Computed values

Within PET-MAD-S 1.6 (machine-learned potential), Ba2Pt2Pd2As3 (I-4m2) is found to have a C44 of 34.33 GPa, a ν (Hill average) of 0.330, a polycrystalline longitudinal elastic wave velocity vl of 3.855 km s⁻¹, a vt (polycrystal) of 1.943 km s⁻¹ and a Debye temperature from elastic constants of 231.3 K.
When unstrained Co2B (I4/mcm) is measured, the volume is 8.85 Å³/atom (diffraction). Co2B (I4/mcm) (-0.5% uniaxial strain along [110]) was studied in SOGGA11, where its mean atomic volume equals 9 Å³/atom.
orthorhombic Ti4MoSi3 (#65) (under 4 GPa pressure) was studied in GGA-PBEsol, where its near-Fermi-level density of states (DOS, window half-width ≈ 0.2 eV) equals 0.873 states/eV per atom.
Within SevenNet-l3i5+D3(BJ) (machine-learned potential), rhombohedral PtHgF6 (#148) is found to have a mean atomic volume of 14 Å³/atom.
monoclinic Sc5Co (#12) (biaxial ε∥ = -0.5%, (001) plane) was studied in r²SCAN, where its maximum first-shell Co–neighbour separation r_max equals 2.808 Å and its strain perpendicular to the (001) plane equals 0.423 %.
ReW2MoSe8 (Imm2) was studied in r2SCAN+D3(BJ), where its calculated density equals 8.659 g/cm³, its mean NN distance equals 2.516 Å, its lattice parameter a equals 3.283 Å, its b equals 26.12 Å, its cell length c equals 5.731 Å and its mean bond length between the Re site and its 6 nearest neighbours equals 2.513 Å.
monoclinic PtNb2Se6 (#12) (under 2 GPa pressure) was studied in DFT-LDA, where its near-Fermi-level density of states (DOS, window half-width ≈ 0.2 eV) equals 0.205 states/eV per atom.
As measured, unstrained C6H14N4O6 (P21/c) has a volume of 8.95 Å³/atom (200 K, diffraction). monoclinic C6H14N4O6 (#14) (biaxial ε∥ = +1.5%, (100) plane) was studied in r2SCAN+D3(BJ), where its mean atomic volume equals 9 Å³/atom.
Within revTPSS, rhombohedral MgCd2Hg2S5 (#160) (under 8 GPa pressure) is found to have a CBM effective mass of 0.10 m0.
hexagonal copper(I) cyanide (CuCN) (#183) (biaxial ε∥ = +1.2%, (11-20) plane) was studied in GGA-PBEsol (remark: doubtful), where its CBM effective mass equals 0.31 m0.
TaAsSe (P4/nmm) was studied in WC (remark: doubtful: it includes the strain energy of another functional's geometry), where its E_f equals -0.2 eV atom⁻¹.
Within PBE+U, orthorhombic TlMn3F7 (#74) is found to have a net magnetic moment μ of 0.0 μB per atom.
rhombohedral InGeSb (#160) was studied in MS1, where its mean atomic volume equals 26 Å³/atom.
Within PET-OMat-S (machine-learned potential), BaHgP (P63/mmc) (remark: doubtful: it relaxed to a cell whose proportions differ from the given one's by over 8%) is found to have a mean atomic volume of 30 Å³/atom.
Within MVS, C10H24Cu2N4O8 (P-1) (at 4 GPa) (remark: not the ground state) is found to have a net magnetic moment μ of 0.0 μB per atom.
triclinic C10H6Te2 (#2) (under biaxial strain of -3.6% in the (001) plane, other dimensions fixed) was studied in r2SCAN+D3(BJ), where its hole effective mass (harmonic mean over directions) equals 1.409 m0, its E_strain equals 3.471 meV/atom and its average in-plane stress (tensile positive) equals -1.411 GPa.